First-principles data

| formula | space group | case | lab value | method | remark | result |
|---|---|---|---|---|---|---|
| ordered Cs0.5Rb0.5MgP | P4mm, tetragonal | - | - | DFT (PBEsol) | without LO-TO splitting | highest zone-center phonon 331 cm⁻¹ |
| rock-salt zinc oxide | - | - | ZnO (P63mc): volume = 11.80 Å³/atom (diffraction) | r2SCAN meta-GGA | - | volume 9.8 Å³ per atom |
| GaW2C | Cm, monoclinic | - | - | r2SCAN+SOC | - | density of states within about 0.4 eV of the Fermi level 0.557 states/eV per atom |
| ordered Hg0.2Zn0.8Se0.6Te0.4 | Imm2, orthorhombic | - | - | DFT-LDA | - | electron effective mass 0.05 electron masses |
| ordered Cs1.5Rb0.5Te | P-4m2, tetragonal | - | - | r2SCAN meta-GGA | - | lowest optical phonon at the zone centre (negative if imaginary) 37.25 cm⁻¹ |
| zinc silicon arsenide | R3m, rhombohedral | - | ZnSiAs2 (I-42d): band gap = 1.7 eV | LDA+SOC | - | calculated band gap 0.00 eV |
| GaCu2TiLa | I-4m2, tetragonal | - | - | HISS | doubtful: it relaxed to a cell whose proportions differ from the given one's by over 8% | lowest optical phonon at the zone centre (negative if imaginary) 110.0 cm⁻¹ |
| ZnAu2Sc3 | P4/mmm, tetragonal | - | - | r2SCAN meta-GGA | - | lowest optical phonon at the zone centre (negative if imaginary) 53.41 cm⁻¹ |
| Y4AsN3 | Pm-3m, cubic | - | - | HSE06 hybrid DFT | - | formation energy -1.40 eV per atom |
| In2LaO4I | P4/mmm, tetragonal | - | - | r2SCAN+D3(BJ)-ATM | - | formation energy -2.05 eV per atom |
| Ge5Si3 | R3m | - | - | HSE06 hybrid DFT | - | lowest optical phonon at the zone centre (negative if imaginary) 63.29 cm⁻¹ |
| MgAs2 | Pna21, orthorhombic | - | - | r2SCAN meta-GGA | - | highest zone-centre vibration of the computed cell 314.5 cm⁻¹ |
| PtSnZr2Se8 | P3m1, trigonal | +3% biaxial strain in the (0001) plane, other dimensions held | - | rVV10 | - | density of states within about 0.4 eV of the Fermi level 0.200 states/eV per atom; energy relative to the unstrained cell 18.76 meV/atom; mean in-plane stress, positive in tension 3.713 GPa |
| alpha-oxygen | C2/m, monoclinic | at 3 GPa | - | r2SCAN+D3(BJ) | - | lowest optical phonon at the zone centre (negative if imaginary) 31.68 cm⁻¹ |
| LuCoPO | P4/nmm | +0.75% biaxial strain in the (001) plane | - | DFT-LDA | - | magnetic moment 0.11 μB per atom |
| InSbS3 | Pmn21 | on the lattice of BiSbS3 | - | DSH | doubtful: a control may not isolate what it is meant to, or may not be quite as described | calculated smallest direct gap 1.439 eV |
| tungsten phosphide | P-6m2, hexagonal | - | - | r2SCAN-L | - | density of states within about 0.2 eV of the Fermi level 0.403 states/eV per atom; mean Fermi velocity 6.456 10⁵ m/s; energy relative to the Pnma structure -29.45 meV/atom |
| BiNiBaO6 | P312, trigonal | - | - | r2SCAN meta-GGA | - | density of states within about 0.2 eV of the Fermi level 0.832 states/eV per atom; spin polarisation near the Fermi level -97.18 %; largest spin moment on one atom 0.162 μB |
| ordered In0.25Ga0.5Al0.25Sb | P-42m, tetragonal | - | - | HSE06 hybrid DFT | without LO-TO splitting | highest zone-center phonon 313 cm⁻¹ |
| FeRu3Pt4 | I4/mmm | - | - | DFT (PBEsol) | not the ground state; doubtful | formation energy 0.01 eV per atom |
| tetracobalt nitride | Pm-3m, cubic | - | Co4N (Pm-3m): ordered moment = 1.48 μB (film, for Co, 300 K, XMCD) | DFT (PBEsol) | - | density of states within about 0.4 eV of the Fermi level 1.207 states/eV per atom; spin polarisation near the Fermi level -70.29 %; largest spin moment on one atom 1.925 μB |
| V2ZrO4 | Imma, orthorhombic | on the lattice of TiV2O4 | - | MACE-MPA-0 (machine-learned potential) | doubtful; without LO-TO splitting | highest zone-center phonon 759 cm⁻¹ |
| AgRu2W | Cmcm, orthorhombic | - | - | HSEsol | - | density of states within about 0.2 eV of the Fermi level 0.628 states/eV per atom |
| hexagonal-diamond Ge | P63/mmc | -2% uniaxial strain along [1-100] | - | MACE-MPA-0 (machine-learned potential) | - | energy relative to the unstrained cell 3.596 meV/atom; uniaxial stress, positive in tension -2.440 GPa |
| zinc-blende AlAs | F-43m | -0.75% biaxial strain in the (001) plane | unstrained AlAs (zincblende, F-43m): smallest direct gap = 3.03 eV (300 K, excitonic gap, photoluminescence) | HSE06 hybrid DFT | - | calculated smallest direct gap 2.929 eV |
| Al2CTe | P-4m2, tetragonal | - | - | PET-OMAD-S (machine-learned potential) | - | elastic constant C44 53.51 GPa; Poisson's ratio (Hill average) 0.280; longitudinal speed of sound in a polycrystal 5.972 km/s; transverse speed of sound in a polycrystal 3.299 km/s; elastic Debye temperature 412.0 K |
| Zn4Si | I4/m | - | - | HSE06 hybrid DFT | - | density of states within about 0.2 eV of the Fermi level 0.276 states/eV per atom |
| AlRu2Sc2 | Immm, orthorhombic | on the lattice of Sc2Co2Al | - | DFT (PBEsol) | - | density of states within about 0.2 eV of the Fermi level 0.777 states/eV per atom |
| Na3MnH6 | R-3 | -3.6% biaxial strain in the (11-20) plane | - | HSE06 hybrid DFT | - | largest spin moment on one atom 1.715 μB; energy relative to the unstrained cell 6.727 meV/atom; mean in-plane stress, positive in tension -2.854 GPa |
| MgSc2Se4 | I-42m | - | - | DFT (PBEsol) | without LO-TO splitting | highest zone-center phonon 297 cm⁻¹ |
| FrHO | Cmc21, orthorhombic | - | - | r2SCAN+D3(BJ)+SOC | - | volume 19.4 Å³ per atom |
| LaPdZn2Al | Imm2 | - | - | HSE12s | - | density of states within about 0.2 eV of the Fermi level 0.624 states/eV per atom |